Calculated properties

compound & symmetry & method & longitudinal speed of sound in a polycrystal [km/s] & transverse speed of sound in a polycrystal [km/s] & elastic Debye temperature [K] & experiment \\
\hline
YInAl2O6 & R3 & GGA-PBE & 7.274 & 3.822 & 568.2 & - \\
zinc telluride & No. 216 & PET-OMat-S (machine-learned potential) & 3.494 & 1.867 & 200.9 & longitudinal speed of sound 3.8 km/s (298 K), Debye temperature 219.3 K (calorimetric, extrapolated to 0 K) \\
diamond-cubic germanium & - & r²SCAN & 5.233 & 3.228 & 373.6 & longitudinal speed of sound 5400 m/s (low frequency), transverse speed of sound 3.1 km/s (293 K), Debye temperature 366 K (cubic, 300 K) \\
rock salt barium sulfide & - & GGA-PBE & 4.194 & 2.403 & 247.3 & - \\
Sn$_3$Ge$_4$SiC$_2$ & No. 8 & MACE-MPA-0 (machine-learned potential) & 4.454 & 2.264 & 274.3 & - \\
rock salt zinc oxide & No. 225 & GGA-PBE & 6.117 & 3.050 & 469.6 & ZnO (P63mc): transverse speed of sound 2.84 km/s (Voigt-Reuss-Hill average of measured elastic constants), Debye temperature 415 K; ZnO (zincite, P63mc): longitudinal speed of sound 6.4 km/s \\
Li$_3$Al$_2$GaO$_6$ & No. 12 & r2SCAN+D3(BJ)-ATM & 8.568 & 5.146 & 840.7 & - \\
rock salt indium nitride & No. 225 & r²SCAN & 6.265 & 3.601 & 511.6 & InN (P63mc): Debye temperature 660 K (calorimetric, fit over narrow temperature range, heat capacity Debye fit) \\